Calculated properties

Within DFT (PBEsol), Mg$_5$S$_4$Se$_2$Sr (C2, No. 5) is found to have a volume per atom of 19.8 Å³/atom.
Cu$_6$Ge$_2$InY$_6$ (C2/m, No. 12) was studied in DFT (r2SCAN), where its volume per atom equals 20.2 Å³/atom.
Ru2PtNiSi4 (Amm2) was studied in DFT (PBEsol), where its volume per atom equals 12.9 Å³/atom.
Within DFT (r2SCAN), Mo$_2$Ti$_2$V$_3$ (C2/m, No. 12) is found to have a volume per atom of 14.8 Å³/atom.
AlYZn (P$\bar{6}$2m, No. 189) was studied in DFT (PBEsol), where its volume per atom equals 19.6 Å³/atom.
Ta2OsRu (C2) was studied in DFT (r2SCAN), where its volume per atom equals 16.0 Å³/atom.
Al$_3$As$_5$B$_2$ (R3m, No. 160) was studied in hybrid DFT (HSE06), where its volume per atom equals 19.2 Å³/atom.
Within hybrid DFT (HSE06), Ca4PBr5 (C2/m) is found to have a volume per atom of 31.3 Å³/atom.
Within MACE-MPA-0 (machine-learned potential), KNa5As2 (Immm) is found to have a volume per atom of 31.5 Å³/atom.
Within MEAM (force field), FePt$_4$ (R$\bar{3}$m, No. 166) is found to have a volume per atom of 14.5 Å³/atom.
Within DFT (PBEsol), B$_2$CaIr$_2$ (Fddd, No. 70) is found to have a volume per atom of 14.5 Å³/atom. When B2CaIr2 (Fddd) is measured, the volume is 14.59 Å³/atom (diffraction).
HfZr5B3N2 (Cm) was studied in PET-OMat-S (machine-learned potential), where its volume per atom equals 14.7 Å³/atom.
Within DFT (r2SCAN), AlN$_3$Sc$_2$ (C2/m, No. 12) is found to have a volume per atom of 10.4 Å³/atom.
Within EAM (force field), Al$_6$W$_5$ (Cmmm, No. 65) is found to have a volume per atom of 17.4 Å³/atom.
Pt$_9$TiZr$_2$ (P$\bar{3}$m1, No. 164) was studied in EAM (force field), where its volume per atom equals 16.7 Å³/atom.
CV$_3$ (Pnma, No. 62) was studied in DFT (PBEsol), where its volume per atom equals 10.7 Å³/atom.
Within DFT (r2SCAN), ordered Rb$_2$Al$_{0.5}$In$_{0.5}$Ga$_2$ (Imm2, No. 44) is found to have a volume per atom of 31.2 Å³/atom.
Within DFT-LDA, CaCu$_4$Mg$_4$Sc (P$\bar{1}$, No. 2) is found to have a volume per atom of 19.0 Å³/atom.
Ag$_3$Al$_2$Cu$_2$Ni (Pm, No. 6) was studied in MACE-MPA-0 (machine-learned potential), where its volume per atom equals 14.7 Å³/atom.
Within rev-vdW-DF2, Ta8Se3S (I4mm) is found to have a volume per atom of 18.5 Å³/atom.
Within DFT (PBEsol), AlC$_2$SiTi$_4$ (P$\bar{6}$m2, No. 187) is found to have a volume per atom of 13.1 Å³/atom.
NbO$_5$Ta (Pmc2$_1$, No. 26) was studied in MACE-MPA-0 (machine-learned potential), where its volume per atom equals 17.6 Å³/atom.
Ba3SrTa4Ir4 (I4mm) was studied in DFT (PBEsol), where its volume per atom equals 25.9 Å³/atom.
Ag$_2$CaGeSi (I4mm, No. 107) was studied in DFT (r2SCAN), where its volume per atom equals 19.7 Å³/atom.